{"compound": "orthorhombic thallium lead iodide (TlPbI3)", "space_group": "Cmcm, no. 63", "method": "HSE06+D3", "lattice constant a [Å]": 4.574, "cell length b [Å]": 14.737, "unit-cell parameter c [Å]": 11.684, "lab value": "a = 4.625, b = 14.885, c = 11.857 Å (diffraction, on the paper's own axes)"}
{"compound": "orthorhombic CsCu2I3", "space_group": "Cmcm, no. 63", "method": "vdW-DF3-opt2", "lattice constant a [Å]": 10.006, "cell length b [Å]": 13.031, "unit-cell parameter c [Å]": 6.219, "lab value": "a = 10.505, b = 13.147, c = 6.072 Å (diffraction, on the paper's own axes)"}
{"compound": "beta-gallium(II) sulfide", "method": "revPBE", "remark": "it relaxed far from the starting structure", "static relative permittivity": 6.4, "lab value": "static permittivity = 8.63 (average over crystal directions)"}
{"compound": "zinc-blende beryllium telluride", "method": "PBE0", "lattice constant a [Å]": 5.634, "lab value": "a = 5.61 Å (sphalerite)"}
{"compound": "cotunnite-type stannous chloride", "method": "r2SCAN0", "calculated electronic band gap [eV]": 4.85, "lab value": "band gap = 3.9 eV"}
{"compound": "monoclinic dicopper tin trisulfide (Cu2SnS3)", "space_group": "Cc, no. 9", "method": "RPBE", "remark": "without LO-TO splitting", "highest optical phonon frequency at Γ [cm⁻¹]": 318}
{"compound": "rhombohedral lanthanum aluminate", "method": "vdW-DF2", "bulk modulus B0 [GPa]": 170, "lab value": "bulk modulus = 177 GPa (rhombohedral perovskite, XRD)"}
{"compound": "hexagonal CeCo3B2", "space_group": "P6/mmm, no. 191", "method": "RPBE", "formation energy [eV per atom]": -0.46}
{"compound": "CeNiC2", "space_group": "Amm2", "method": "r2SCAN+D4", "lattice constant a [Å]": 3.850, "cell length b [Å]": 4.498, "unit-cell parameter c [Å]": 6.032, "lab value": "a = 3.874, b = 4.546, c = 6.159 Å (orthorhombic Amm2, 293 K, single crystal XRD, on the paper's own axes)"}
{"compound": "NaCl-type sodium bromide", "method": "optB86b-vdW", "polycrystalline shear modulus G [GPa]": 13.3, "E_iso [GPa]": 33.2, "orientation-averaged Poisson's ratio": 0.250, "elastic stiffness c11 [GPa]": 48.6, "elastic stiffness c12 [GPa]": 8.8, "elastic stiffness c13 [GPa]": 8.8, "lab value": "shear modulus = 11.91 GPa (rock salt, 298 K, Hill average of single-crystal elastic constants, ultrasonic pulse), Young's modulus = 29 GPa, Poisson's ratio = 0.267 (rock salt, 300 K, Hill average of single-crystal constants, ultrasonic pulse), C11 = 39.7 GPa (cubic, single crystal, 300 K), C12 = 10.29 GPa (300 K)"}
{"compound": "cubic hafnium(IV) nitride", "space_group": "I-43d, no. 220", "method": "rev-vdW-DF2", "polycrystalline shear modulus G [GPa]": 142, "E_iso [GPa]": 357, "orientation-averaged Poisson's ratio": 0.258, "elastic stiffness c11 [GPa]": 450, "elastic stiffness c12 [GPa]": 144, "elastic stiffness c13 [GPa]": 144}
{"compound": "matlockite-type strontium fluorochloride", "method": "RPBE", "lattice constant a [Å]": 4.249, "unit-cell parameter c [Å]": 7.220, "lab value": "a = 4.126 Å (PbFCl type)"}